Compound & Symmetry & Method & Formation energy [eV per atom] & expt. \\
\hline
triclinic In2Be15Mg7Te24 & P1 & HSEsol & -0.5 & - \\
trigonal Sc2MgTe4 & P-3m1 & r2SCAN+rVV10 & -1.3 & - \\
L12 Pt3Sn & Pm-3m & DFT (LDA) & -0.4 & formation enthalpy -200 kJ/mol, or -0.52 eV per atom (give or take 0.022, at 298 K, by direct calorimetry) \\
2H-VSe2 & P6_3/mmc & optB86b-vdW & -0.7 & - \\